Computed values

Formula  Symmetry  System  Functional  Remark  ω$_{max}$(Γ) [cm-1]  experiment
MoSi2  Cmcm  -  PET-OMAD-S (machine-learned potential)  without LO-TO splitting  370  MoSi2 (I4/mmm): highest zone-centre phonon = 440 cm⁻¹ (Raman scattering)
MgCd4S5  I-4m2  -  PET-OMAD-S (machine-learned potential)  without LO-TO splitting  358  -
Al2AsSb  R3m  -  GGA-PBEsol  without LO-TO splitting  356  -
ordered CsLiSe$_{0.5}$Te$_{0.5}$  P4mm, #99  -  GGA-PBEsol  without LO-TO splitting  328  -
CoAl2  Fm-3m  on the lattice of PtAl2  DFT-LDA  without LO-TO splitting  255  -
K2NiF4-type Ca$_2$SiO$_4$  I4/mmm, #139  +1.5% shear strain between [001] and [100]  MACE-MPA-0 (machine-learned potential)  without LO-TO splitting  689  -
MnV$_2$O$_4$  Fd$\bar{3}$m, #227  on the lattice of ZnV2O4  PET-OMat-S (machine-learned potential)  without LO-TO splitting  672  -
ScBr$_2$I  C2/m, #12  at 2 GPa  PET-OMat-S+D3(BJ) (machine-learned potential)  without LO-TO splitting  275  -
Ge2Sc2Se5  R3m  -  rVV10  without LO-TO splitting  271  -
Ta$_2$Zr$_3$  Fmmm, #69  -  MACE-MPA-0 (machine-learned potential)  without LO-TO splitting  136  -
Si  Ia$\bar{3}$, #206  at 8 GPa  SG4  without LO-TO splitting  539  Si (Fd-3m) at ambient pressure: highest zone-centre phonon = 520 cm⁻¹ (Raman scattering)
MgHfF$_6$  Fm$\bar{3}$m, #225  -  GGA-PBEsol  without LO-TO splitting  657  -
BAl3N2As2  P3m1  -  r²SCAN  without LO-TO splitting  793  -
Pb$_2$HfOS$_3$  Immm, #71  -  r²SCAN  without LO-TO splitting  485  -
LiZn2InSe4  I-42m  -  r²SCAN  without LO-TO splitting  378  -
ordered Sr$_2$LaAl$_{0.5}$In$_{0.5}$O  I4/mmm, #139  -  GGA-PBEsol  without LO-TO splitting  330  -